B2 AlCo was studied in GGA-PBEsol (remark: doubtful), where its avg. Fermi velocity v_F equals 2.829 10⁵ m/s.
orthorhombic MgZn2Se3 (space group Imm2, No. 44) was studied in GGA-PBE, where its electron effective mass m* equals 0.13 m_0.
Within PET-OMAD-S (machine-learned potential), alpha-titanium (space group P63/mmc, No. 194) (uniaxial strain ε = +1.5% along [1-100]) is found to have an E_strain of 1.352 meV/atom and a uniaxial stress (+ tensile, − compressive) of 1.389 GPa.
alpha-disodium disulfide (uniaxial strain ε = +1% along [11-20]) was studied in GGA-PBEsol, where its electron effective mass m* equals 0.35 m_0.
Within GGA-PBEsol, monoclinic ordered Ge0.5Si0.5O2 (space group C2, No. 5) (+1.5% equibiaxial strain in (001), other strain components zero) is found to have an electron effective mass m* of 0.65 m_0.
orthorhombic Mn2Fe3Co3 (space group Pmm2, No. 25) (uniaxial strain ε = +2.4% along [100]) was studied in MEAM (force field), where its volume per atom equals 11.7 Å3/atom.
Within LAK, hexagonal MoZrN2 (space group P-6m2, No. 187) is found to have a mean density of states in a window of roughly ±0.2 eV centred on E_F of 0.275 states/eV per atom and an avg. Fermi velocity v_F of 2.415 10⁵ m/s.
4H-SiC (space group P63mc) (+2.4% uniaxial strain along [1-100]) was studied in GW (G₀W₀@PBE), where its calculated band gap equals 2.91 eV. As measured, unstrained SiC (4H, P63mc) has a band gap of 3.25 eV (298 K).
tetragonal Sr2HfTiO6 (space group P4/mmm, No. 123) (under 15 GPa) was studied in GGA-PBE, where its cell parameter a equals 3.960 Å, its c equals 7.852 Å, its crystal density equals 6.711 g/cm³, its mean NN distance equals 2.100 Å, its shortest Hf–neighbor distance in the first coordination shell equals 1.980 Å and its distance from Hf to its farthest first-shell neighbor equals 2.042 Å.
ZrSi4Ge5 (space group I-4m2) was studied in SevenNet-0 (machine-learned potential), where its elastic stiffness constant C11 equals 104.2 GPa, its elastic stiffness constant C12 equals 54.31 GPa, its elastic stiffness constant C13 equals 68.14 GPa, its elastic stiffness constant C33 equals 120.5 GPa and its elastic stiffness constant C44 equals -228.6 GPa.
Within AM05, CsCl-type SiRu (space group Pm-3m, No. 221) (-0.8% (001) biaxial strain) is found to have a mean density of states in a window of roughly ±0.2 eV centred on E_F of 0.111 states/eV per atom, an E_strain of 2.977 meV/atom and a mean biaxial stress (tension positive) of -4.910 GPa.
Within r2SCAN0, HfZrO4 (space group P-4m2) (on the lattice of HfTiO4) is found to have a calculated band gap of 7.24 eV.
B2 nickel monoaluminide (-0.8% (110) biaxial strain) was studied in GGA-PBEsol, where its lowest ω_opt(Γ) (< 0 if imaginary) equals 300.1 1/cm.
Within GGA-PBEsol, monoclinic ordered NbAs0.25P0.75 (space group C2, No. 5) (-2% (010) biaxial strain) is found to have a distance from Nb to its farthest first-shell neighbor of 2.558 Å and a relative change in the (010) interplanar spacing of 2.093 %.
tetragonal thallium gallium ditelluride (space group I4/mcm, No. 140) was studied in GW (G₀W₀@PBE), where its calculated band gap equals 1.10 eV. Experiment gives it a band gap of 1.2 eV (indirect).
A two-dimensional (2D) nanosheet of Cd2PI was studied in PET-OMat-S (machine-learned potential), where its formation energy equals -0.29 eV atom⁻¹.
Within GFN1-xTB (tight binding), GaAlP2 (space group R3m) (-0.75% biaxial strain in the (11-20) plane) is found to have an E_strain of 1.073 meV/atom and a mean biaxial stress (tension positive) of -1.069 GPa.
Within GGA-PBE, Ta3NbC3Si (space group Immm) is found to have a calculated band gap of 0.00 eV.
A two-dimensional (2D) nanosheet of SbVSe4 (using the SbNbSe4 cell parameters) was studied in GGA-PBE, where its thickness between the outermost atoms equals 3.018 Å.
Within r²SCAN, K2SnBr6 (space group P21/c) (-1% biaxial strain in the (001) plane) is found to have an electron effective mass m* of 0.64 m_0.
trigonal SnSi2 (space group P-3m1, No. 164) (using the GeSi2 cell parameters) was studied in PET-OMAD-S (machine-learned potential), where its polycrystalline shear modulus in the Voigt-Reuss-Hill approximation equals 26.48 GPa, its Young's modulus (Voigt–Reuss–Hill average) equals 74.34 GPa, its elastic stiffness constant C11 equals 169.5 GPa, its elastic stiffness constant C12 equals 115.0 GPa, its elastic stiffness constant C13 equals 102.2 GPa and its elastic stiffness constant C33 equals 178.3 GPa.
Within GGA-PBE, tetragonal Ba2PbTiO6 (space group P4mm, No. 99) is found to have a cell parameter a of 5.858 Å, a c of 4.345 Å, a crystal density of 6.968 g/cm³ and a mean NN distance of 2.161 Å.
In5Al3P7As (space group Cm) (+3% biaxial strain in the (001) plane, other dimensions held) was studied in PBE0@PBE, where its calculated band gap equals 2.29 eV.
Cu2GaAlO4 (space group P2/m) (at 5 GPa) was studied in GGA-PBE, where its distance from O to its farthest first-shell neighbor equals 2.003 Å and its ΔV/V_0 equals -3.064 %.
orthorhombic MgGeN2 (space group Pna21) (-1.5% biaxial strain in the (001) plane) was studied in GGA-PBE, where its calculated minimum direct band gap equals 3.021 eV. Measurements on MgGeN2 (Pna21) find a band gap of 4.28 eV (film, optical transmittance).
trigonal Ge2SbGaTe5 (space group P3m1, No. 156) (+0.5% (0001) biaxial strain) was studied in rev-vdW-DF2, where its volume per atom equals 28.5 Å3/atom.
Within rVV10, hexagonal ordered W0.5Mo0.5Te2 (space group P-6m2, No. 187) is found to have an electron effective mass m* of 0.50 m_0.
Within GGA-PBEsol, rhombohedral yttrium monoaluminate (space group R32, No. 155) (under 6 GPa) is found to have a lowest ω_opt(Γ) (< 0 if imaginary) of 120.4 1/cm, an average electronic part of the relative permittivity of 3.964, a direction-averaged n(0) of 1.991 and an optical birefringence (extraordinary minus ordinary) of -0.086. As measured, YAlO3 (Pnma) at ambient pressure has a refractive index of 1.95 (single crystal, at 370 nm, Ce-activated) and a size of the birefringence of 0.017 (single crystal, at 589 nm). As measured, YAlO3 (orthorhombic distorted perovskite (Pbnm), Pnma) at ambient pressure has an electronic permittivity of 3.677 (single crystal, along a, 300 K, spectroscopic ellipsometry).
Within r²SCAN, tetragonal Ba3ZrTi2Se9 (space group P4mm, No. 99) (+2.4% equibiaxial strain in (100), other strain components zero) is found to have a mean density of states in a window of roughly ±0.4 eV centred on E_F of 0.174 states/eV per atom.
hexagonal MgAgP2 (space group P-6m2, No. 187) (under 6 GPa) was studied in GGA-PBE, where its volume per atom equals 19.0 Å3/atom.
Within HSE06@PBE, rutile tin(IV) oxide is found to have a calculated band gap of 2.70 eV. Experimentally, it has a band gap of 3.5 eV (n-type electrode).
Within GGA-PBEsol, tetragonal Sc5In2N7 (space group I4/mmm, No. 139) (-2.25% (001) biaxial strain) is found to have a relative change in the (001) interplanar spacing of 1.620 %.